| formula | space group | functional | volume [Å³/atom] | observed |
|---|---|---|---|---|
| MgSb2O6 | Pbcn, orthorhombic | r²SCAN+rVV10 | 11.0 | MgSb2O6 (P42/mnm): volume = 10.97 Å³/atom (diffraction) |
| ZnGeC | R-3m, rhombohedral | r²SCAN | 15.1 | - |
| Fe3ScO6 | C2/c | r²SCAN+U | 11.3 | - |
| Ge3MoSe6 | P-1, triclinic | r²SCAN+rVV10 | 25.0 | - |
| NiN2O2F4 | P-1, triclinic | r²SCAN+rVV10 | 12.1 | - |
| TiBi2 | I4/mcm, tetragonal | r²SCAN+rVV10 | 24.0 | - |
| Sr3Al5P | Amm2, orthorhombic | r²SCAN | 26.4 | - |
| LaCo2AlO5 | P1, triclinic | r²SCAN+U | 10.6 | - |